Simulation summary

crystal & space group & system & functional & remark & result & experimental value \\
\hline
NiGaO3 & P63/mmc & - & HSE06 & - & density of states within about 0.2 eV of the Fermi level 0.146 states/eV per atom; spin polarisation near the Fermi level 100 %; largest spin moment on one atom 1.302 μB & - \\
Hg$_3$As$_2$I$_2$ & C2/m, #12 & at 3 GPa & r2SCAN+D3(BJ) & - & volume 28.3 Å³ per atom & - \\
Li3NbO4 & I4/mmm & - & r2SCAN & - & formation energy -2.63 eV per atom & - \\
SnGe$_2$C & R3m, #160 & - & HSE06 & - & elastic constant C33 225.9 GPa; elastic constant C44 55.13 GPa; Poisson's ratio (Hill average) 0.216; Vickers hardness (empirical estimate) 10.08 GPa; longitudinal speed of sound in a polycrystal 5.564 km/s; transverse speed of sound in a polycrystal 3.350 km/s & - \\
Sr2Sb2O2S3 & C2/m & +2.4% biaxial strain in the (001) plane, other dimensions held & GW (G0W0 from r2SCAN) & - & computed band gap 1.93 eV & unstrained Sr2Sb2O2S3 (P21/c): band gap 2.44 eV (powder, diffuse reflectance) \\
InGaB2N4 & Amm2 & - & AM05 & - & volume 9.2 Å³ per atom & - \\
B20 RuSi & - & -1% uniaxial strain along [110] & PET-MAD-S 1.6 (machine-learned potential) & - & lowest optical phonon at the zone centre (negative if imaginary) 135.0 cm⁻¹ & - \\
HfZr$_5$Rh$_4$Cu$_2$ & I4mm, #107 & +4.5% biaxial strain in the (110) plane, other dimensions held & r2SCAN & - & density of states within about 0.4 eV of the Fermi level 0.871 states/eV per atom; energy relative to the unstrained cell 65.20 meV/atom; mean in-plane stress, positive in tension 12.11 GPa & - \\
Zr3C2 & C2/m & on the lattice of Ti3C2 & r2SCAN & - & mean distance to the nearest neighbour 2.152 Å; mean distance from the Zr site to its 4 nearest neighbours 2.161 Å & - \\
SrYGa$_4$ & I-4m2, #119 & - & PBEsol & - & density of states within about 0.2 eV of the Fermi level 0.592 states/eV per atom; shear modulus (Hill average) 39.83 GPa; Young's modulus (Hill average) 99.09 GPa; elastic constant C11 94.51 GPa; elastic constant C12 54.82 GPa; elastic constant C13 34.15 GPa & - \\
InGaY$_2$N$_4$ & R3m, #160 & +2.4% uniaxial strain along [11-20] & PBEsol & doubtful & mean electronic relative permittivity 7.827; long-wavelength refractive index (mean over directions) 2.798 & - \\
LaSeF & R-3m & on the lattice of LaSF & LC-ωPBE & - & computed smallest direct gap 8.598 eV & unstrained LaSeF (P4/nmm): band gap 2.2 eV \\
YTlGeI6 & P312 & - & PBEsol & - & volume 41.3 Å³ per atom & - \\
Sn$_4$GeS$_4$Se$_6$ & P3m1, #156 & - & SCAN & doubtful: it includes the strain energy of another functional's geometry & formation energy -0.33 eV per atom & - \\
NbTeS4 & C2/m & - & LDA & - & volume 20.8 Å³ per atom & - \\
Ti$_4$ZnCoN$_2$ & Amm2, #38 & +2.4% biaxial strain in the (010) plane, other dimensions held & PBEsol & - & lowest optical phonon at the zone centre (negative if imaginary) -39.19 cm⁻¹ & - \\
CuSiO3 & Pmma & +1% biaxial strain in the (001) plane & HSE06+D3(BJ) & not the ground state & lowest optical phonon at the zone centre (negative if imaginary) 46.69 cm⁻¹ & - \\
Mo$_2$STe$_3$ & P-3m1, #164 & - & r2SCAN+rVV10 & - & volume 23.6 Å³ per atom & - \\
B3PAsSb & P3m1 & - & r2SCAN & - & volume 14.5 Å³ per atom & - \\
MgHgSe$_2$ & P3m1, #156 & - & PBEsol & - & formation energy -0.70 eV per atom & - \\
Rh2CuGe & Fm-3m & - & PET-OMAD-S (machine-learned potential) & - & bulk modulus 208 GPa & - \\
GaBP$_2$ & P3m1, #156 & - & PET-OMAD-S (machine-learned potential) & - & shear modulus (Hill average) 66.27 GPa; Young's modulus (Hill average) 164.8 GPa; elastic constant C11 183.2 GPa; elastic constant C12 69.58 GPa; elastic constant C13 42.96 GPa; elastic constant C33 295.3 GPa & - \\
SrAcGaO$_4$ & I4mm, #107 & - & AM05 & - & computed band gap 3.40 eV & - \\
NiC$_2$N$_2$SeS & Cm, #8 & +1.5% uniaxial strain along [010] & rVV10 & - & volume 16.9 Å³ per atom & - \\